DFT results

InLi2 (space group Cmcm)
functional: DFT (PBEsol)
cell volume per atom: 18.0 A^3/atom

InSc2F7 (space group Cmmm)
functional: SevenNet-0 (machine-learned potential)
cell volume per atom: 15.0 A^3/atom

AlPt2La (space group R-3m)
functional: r2SCAN meta-GGA
cell volume per atom: 20.9 A^3/atom

Ruddlesden-Popper barium orthostannate (space group I4/mmm)
functional: MACE-MPA-0 (machine-learned potential)
cell volume per atom: 17.0 A^3/atom
experimental value: volume 16.17 Å³/atom (diffraction)

Ag5CdSr (space group I-4m2)
functional: TM
cell volume per atom: 20.3 A^3/atom

ordered Y2Si0.5Ge0.5S (space group I-4m2)
functional: PET-OMat-S (machine-learned potential)
cell volume per atom: 23.2 A^3/atom

Cu2Al2SeS3 (space group C2)
functional: DFT (PBEsol)
cell volume per atom: 18.8 A^3/atom

ordered ZnGe0.5Si0.5Sb0.5As1.5 (space group P1)
functional: HSE06 hybrid DFT
cell volume per atom: 23.6 A^3/atom

In4NP2As (space group R3m), at 2 GPa
functional: HSE06 hybrid DFT
cell volume per atom: 23.0 A^3/atom

Sc2MgSe (space group R-3m)
functional: HSE06 hybrid DFT
cell volume per atom: 22.9 A^3/atom

ordered InAl0.5Ga0.5Se3 (space group P1)
functional: PET-OMAD-S+D3(BJ) (machine-learned potential)
cell volume per atom: 25.0 A^3/atom

TaHf3C4 (space group I4/mmm)
functional: DFT (PBEsol)
cell volume per atom: 11.8 A^3/atom

Zr2N2Te (space group P63/mmc), +1% biaxial strain in the (0001) plane
functional: MS-PBEl
cell volume per atom: 17.0 A^3/atom

magnesium metastannate (space group P21/m), -3% biaxial strain in the (001) plane
functional: optB88-vdW
cell volume per atom: 13.4 A^3/atom

Zn2SnSiO6 (space group R3), +2.4% biaxial strain in the (11-20) plane
functional: rigid-ion Morse (force field)
cell volume per atom: 10.1 A^3/atom

AgAu4 (space group I4/mmm)
functional: DFT-LDA
cell volume per atom: 16.7 A^3/atom

CoNi5 (space group P4/mmm), +1.6% uniaxial strain along [110]
functional: r2SCAN meta-GGA
cell volume per atom: 10.6 A^3/atom

TiGeP2O (space group Cc)
functional: DFT (PBEsol)
remark: doubtful: this method may have relaxed the cell to another structure than the given one
cell volume per atom: 19.0 A^3/atom

Ag4Ti3 (space group I4/mmm)
functional: r2SCAN+rVV10
cell volume per atom: 16.7 A^3/atom

Ag4Mg2Sr (space group I4/mmm)
functional: HSE06 hybrid DFT
cell volume per atom: 21.9 A^3/atom

BaZnO2 (space group P3121)
functional: r2SCAN meta-GGA
cell volume per atom: 16.8 A^3/atom
experimental value: volume 16.84 Å³/atom (diffraction)

Sn3AgBa (space group I4mm)
functional: r2SCAN meta-GGA
cell volume per atom: 29.0 A^3/atom

β-HfBaP2O8, -1.5% biaxial strain in the (0001) plane
functional: MACE-MPA-0 (machine-learned potential)
cell volume per atom: 15.4 A^3/atom

GaPdPt2 (space group Fmmm)
functional: r2SCAN meta-GGA
cell volume per atom: 14.9 A^3/atom